{"compound": "scheelite-type samarium orthoarsenate", "method": "MACE-MPA-0 (machine-learned potential)", "average volume per atom [Å3/atom]": 13}
{"compound": "hexagonal LaPd2Ga3", "space_group": "P6/mmm, No. 191", "method": "DFT (PBE)", "average volume per atom [Å3/atom]": 19, "expt.": "volume = 18.29 Å³/atom (diffraction)"}
{"compound": "marcasite-type cobalt diantimonide", "method": "SevenNet-l3i5 (machine-learned potential)", "remark": "doubtful: it relaxed to a cell whose proportions differ from the given one's by over 8%", "heat of formation [eV atom⁻¹]": -0.2, "expt.": "CoSb2 (P21/c): formation enthalpy = -13 kcal/mol (single crystal, 298 K)"}
{"compound": "rhombohedral Hf6TiC7", "space_group": "R-3m, No. 166", "method": "SevenNet-0 (machine-learned potential)", "second-order elastic constant C44 [GPa]": 174.7, "Poisson's ratio (Hill)": 0.254, "polycrystalline longitudinal sound velocity [km/s]": 6.201, "v_t (polycrystal) [km/s]": 3.561, "elastic Debye temperature θ_D [K]": 510.8}
{"compound": "monoclinic GeSi3C3Sn", "space_group": "Cm, No. 8", "system": "biaxially strained by -0.5% in the (100) plane", "method": "r2SCAN meta-GGA", "longest Ge–neighbour distance in the first coordination sphere [Å]": 2.494, "ε_zz (z normal to the (100) plane) [%]": 0.138}
{"compound": "hexagonal indium monoantimonide", "space_group": "P63/mmc, No. 194", "method": "r2SCAN meta-GGA", "heat of formation [eV atom⁻¹]": 0.0, "expt.": "InSb (zincblende, F-43m): formation enthalpy = -30.5 kJ/mol (300 K)"}
{"compound": "KNbO3", "space_group": "Amm2", "system": "+2% biaxial strain in the (100) plane", "method": "PET-OMat-S (machine-learned potential)", "average volume per atom [Å3/atom]": 14, "expt.": "unstrained KNbO3 (Amm2): volume = 12.94 Å³/atom (diffraction)"}
{"compound": "tetragonal Ga2AlP2As", "space_group": "I-4m2, No. 119", "method": "MACE-MPA-0 (machine-learned potential)", "incompressibility [GPa]": 82}
{"compound": "h-scandium(III) nitride", "method": "DFT (PBEsol)", "remark": "doubtful", "average ε_∞": 8.424, "polarization-averaged long-wavelength refractive index": 2.902, "expt.": "ScN (Fm-3m): electronic permittivity = 8.3 (film, spectroscopic ellipsometry), refractive index = 2.46"}
{"compound": "orthorhombic ordered SnS0.8Se0.2", "space_group": "Immm, No. 71", "method": "DFT (PBE)", "average volume per atom [Å3/atom]": 26}
{"compound": "tetragonal ZrNbCN", "space_group": "P4mm, No. 99", "system": "uniaxial strain ∥ [001]: +3%", "method": "r2SCAN meta-GGA", "average volume per atom [Å3/atom]": 12}
{"compound": "monoclinic TiGe3O8", "space_group": "C2/m, No. 12", "system": "in the unit cell of SnGe3O8", "method": "DFT (PBE)", "average nearest-neighbor distance [Å]": 1.939, "mean distance between the titanium site and the 6 closest atoms [Å]": 1.991}